In the lab, LaB4 (P4/mbm) shows a = 7.3, c = 4.17 Å (ThB4 type). Calculations on LaB4 in P4/mbm with r2SCANh yield a lattice constant a of 7.314 Å and a lattice constant c of 4.185 Å.
Experimentally, BiOCl (P4/nmm) has a volume of 18.49 Å³/atom (293 K, diffraction). Calculations on matlockite-type BiOCl with optB86b-vdW yield a volume of 18.8 Å³/atom.
In experiments on InSb2S4Cl (C2/m), a = 19.877, b = 3.852, c = 11.484 Å (293 K, X-ray diffraction, on the paper's own axes). With DFT-PBE, we obtain for InSb2S4Cl in No. 12 a lattice constant a of 20.552 Å, a lattice constant b of 3.896 Å, a lattice constant c of 12.002 Å and a cell angle β of 120.04 degrees.
In the lab, YN (Fm-3m) shows a volume of 14.65 Å³/atom (diffraction). Calculations on B1 YN with BEEF-vdW yield a volume of 14.8 Å³/atom.
When NaB3O5 (P21/c) is measured, the volume is 11.12 Å³/atom (diffraction). With PBE+D3, we obtain for NaB3O5 in No. 14 a volume of 11.2 Å³/atom.
When FeSb2O4 (P42/mbc) is measured, the ordered moment is 3.8 μB (for Fe, 4.2 K). With vdW-DF3-opt2, we obtain for schafarzikite (FeSb2O4) a spin moment of Fe of 3.38 μB.
With PBE0, we obtain for Dy3Ga5O12 in Ia-3d an electronic permittivity of 3.66.
Calculations on hexagonal ReB2 in P63/mmc with B3LYP yield an energy of formation of -0.41 eV/atom.